Computed values

CuAuIn4 in P4/mmm, No. 123 by DFT-PBEsol (remark: without LO-TO splitting) => top zone-centre optical mode 165 cm⁻¹
cubic barium silicide, +2.4% isotropic strain within the (001) plane by vdW-DF-C09 (remark: without LO-TO splitting) => top zone-centre optical mode 362 cm⁻¹; vs experimental value: BaSi2 (orthorhombic, Pnma): highest zone-centre phonon = 486 cm⁻¹ (film, Raman microscopy)
Y2TeSe3 in P-4m2 by DFT-PBEsol (remark: without LO-TO splitting) => top zone-centre optical mode 206 cm⁻¹
delafossite copper indium oxide by DFT-PBEsol (remark: without LO-TO splitting) => top zone-centre optical mode 656 cm⁻¹; vs experimental value: highest zone-centre phonon = 678 cm⁻¹ (3-layer polytype, powder, Raman)
B20 RuGe in P213, No. 198, ε = -3% along [001], all other strain components zero by PET-OMat-S (machine-learned potential) (remark: without LO-TO splitting) => top zone-centre optical mode 300 cm⁻¹
zinc-blende gallium(III) antimonide by PET-OMat-S (machine-learned potential) (remark: without LO-TO splitting) => top zone-centre optical mode 212 cm⁻¹; vs experimental value: highest zone-centre phonon = 225.6 cm⁻¹ (zinc blende, Raman scattering)
W3S8O in Cmmm, No. 65, pressure: 6 GPa by DFT-PBEsol (remark: without LO-TO splitting) => top zone-centre optical mode 592 cm⁻¹
ordered Cd0.8Mg0.2Se0.4Te0.6 in R3m, No. 160 by DFT-r2SCAN (remark: without LO-TO splitting) => top zone-centre optical mode 301 cm⁻¹